Simulation summary

SCAN predicts that hexagonal ordered Mg7Al0.5Ga0.5 (P-6m2) has a DOS within ~0.4 eV of EF of 0.377 states/eV per atom.

revPBE gives Ta2Nb2CrWN6 (P-6) (remark: doubtful) a DOS within ~0.4 eV of EF of 0.508 states/eV per atom.

revPBE predicts that monoclinic Co1 Ni1 Si4 (C2/m) (+3% uniaxial strain along [001]) has a DOS within ~0.4 eV of EF of 0.202 states/eV per atom.

DFT (r2SCAN) predicts that tetragonal Ir1 Ni2 (I4/mcm) has a DOS within ~0.4 eV of EF of 1.320 states/eV per atom, a spin polarisation near the Fermi level of -38.68 % and a largest single-site spin moment (m_max) of 0.718 Bohr magnetons.

DFT (r2SCAN) predicts that monoclinic Hf1 N4 Nb3 (Cm) has a DOS within ~0.4 eV of EF of 0.304 states/eV per atom.

RPBE predicts that trigonal C2 Si1 Ta1 (P3m1) (P3m1 order with 12% unlike pairs) has a DOS within ~0.4 eV of EF of 0.234 states/eV per atom.

AM05 gives Ir5Pd3Pb2Ge2 (Pmm2) (at 4.5 GPa) a DOS within ~0.4 eV of EF of 0.626 states/eV per atom.

DFT (PBEsol) gives RuIr2TaO8 (Cmm2) a DOS within ~0.4 eV of EF of 0.426 states/eV per atom, a spin polarisation near the Fermi level of -1.18 % and a largest single-site spin moment (m_max) of 0.197 Bohr magnetons.

DFT (r2SCAN) gives tetragonal Fe1 Mn1 Ni9 Pt1 (P4mm) (+2% biaxial strain in the (110) plane) a DOS within ~0.4 eV of EF of 0.841 states/eV per atom, a spin polarisation near the Fermi level of -61.22 % and a largest single-site spin moment (m_max) of 3.742 Bohr magnetons.

DFT (PBE) gives monoclinic Re4 S2 Se1 Te5 (Pm) a DOS within ~0.4 eV of EF of 0.309 states/eV per atom.

DFT (PBE) predicts that cubic Cs1 N6 Nb2 (Fd-3m) (at 7.5 GPa) has a DOS within ~0.4 eV of EF of 0.896 states/eV per atom.

rSCAN predicts that orthorhombic Si8 Ti5 V3 (Cmmm) has a DOS within ~0.4 eV of EF of 0.621 states/eV per atom.

DFT (PBEsol) gives HfRuTi2O8 (P2) a DOS within ~0.4 eV of EF of 0.298 states/eV per atom and a largest single-site spin moment (m_max) of 1.351 Bohr magnetons.

DFT (PBEsol) gives Pd4Se3S5 (R3) (+1% biaxial strain in the (10-10) plane) (remark: doubtful: the average over energy may be far from the value at the Fermi level itself, and can even change the other way) a DOS within ~0.4 eV of EF of 0.578 states/eV per atom.

DFT (PBE) gives kagome LuMn6Sn6 (P6/mmm) (spins ferromagnetic) a DOS within ~0.4 eV of EF of 0.578 states/eV per atom, a spin polarisation near the Fermi level of -17.40 % and a largest single-site spin moment (m_max) of 2.332 Bohr magnetons. In experiments on LuMn6Sn6 (P6/mmm), the ordered moment is 2.15 μB (for Mn, 2 K, neutron diffraction).

DFT (PBEsol) predicts that trigonal Hf2 O8 Si1 W1 (P3m1) (at 8 GPa) has a DOS within ~0.4 eV of EF of 0.350 states/eV per atom.

DFT-LDA gives tetragonal B2 Fe1 Ni1 (I-4m2) a DOS within ~0.4 eV of EF of 0.575 states/eV per atom, a spin polarisation near the Fermi level of -41.33 % and a largest single-site spin moment (m_max) of 0.904 Bohr magnetons.

DFT (PBE) gives hexagonal Cu3 O2 Se1 (P-6m2) (remark: doubtful) a DOS within ~0.4 eV of EF of 0.563 states/eV per atom.

DFT (PBEsol) gives Ti2NbVS8 (Pmmm) a DOS within ~0.4 eV of EF of 0.504 states/eV per atom, a spin polarisation near the Fermi level of 10.95 % and a largest single-site spin moment (m_max) of 0.290 Bohr magnetons.

DFT-LDA predicts that trigonal Hf2 S2 Se1 Te1 (P3m1) has a DOS within ~0.4 eV of EF of 0.174 states/eV per atom.

DFT (PBE) gives hexagonal manganese diboride (P6/mmm) (-1.6% biaxial strain in the (0001) plane) a DOS within ~0.4 eV of EF of 0.264 states/eV per atom and a largest single-site spin moment (m_max) of 2.186 Bohr magnetons. When unstrained MnB2 (P6/mmm) is measured, the ordered moment is 2.6 μB (powder, for Mn, neutron diffraction).

DFT (PBE) predicts that monoclinic Ag1 As3 Cu4 S4 (Pm) (at 2 GPa) has a DOS within ~0.4 eV of EF of 0.310 states/eV per atom.

GFN1-xTB (tight binding) gives TaMo3S8 (Imm2) (+1% uniaxial strain along [001], other dimensions held) a DOS within ~0.4 eV of EF of 0.297 states/eV per atom, an energy difference ΔE with respect to the unstrained lattice of 0.853 meV/atom and a tension-positive uniaxial stress of 1.498 GPa.

DFT (PBEsol) gives trigonal C6 Mo1 Ta2 V3 (P3m1) (on the lattice of Ta2Nb3MoC6) a DOS within ~0.4 eV of EF of 0.530 states/eV per atom.